Computed values

AsCu3S4 in P-43m | LDA | density of electronic states g(E) within roughly 0.4 eV on either side of the Fermi level 0.403 states/eV per atom
kesterite copper zinc tin selenide in I-4, Cd_Sn, 1/4 substitution | HSE06 (remark: doubtful) | computed maximum gap around the Fermi energy 0.613 eV [expt.: undoped Cu2ZnSnSe4 (tetragonal (kesterite or stannite), I-4): band gap = 0.95 eV (300 K, spectroscopic ellipsometry)]
γ-indium(II) selenide in R3m, Pt_In (site 2 of 2), 1/14 substitution | r²SCAN | net μ_spin per cell 1 μ_B | largest on-site spin moment 0.364 μ_B
AsNSr2Zn in P21/m | PBEsol (remark: doubtful) | static ε_r 19.6
Sr4Zn in I4/m, (101) surface, 11.2 Å film | BEEF-vdW | density of electronic states g(E) within roughly 0.2 eV on either side of the Fermi level 1.353 states/eV per atom
Rb2SSb2Se3 in P1, Bi_Se (site 2 of 3), 1/12 substitution | HSE06 | computed maximum gap around the Fermi energy 0.963 eV | computed E_gap (HOMO-LUMO) 0.891 eV | net μ_spin per cell 1 μ_B | largest on-site spin moment 0.363 μ_B
BiHfSbZr in P-3m1 | r²SCAN | density of electronic states g(E) within roughly 0.4 eV on either side of the Fermi level 0.392 states/eV per atom
(100) AlHfNbO6 surface in P42nm, slab thickness = 7.0 Å | PBEsol | electron affinity χ 5.04 eV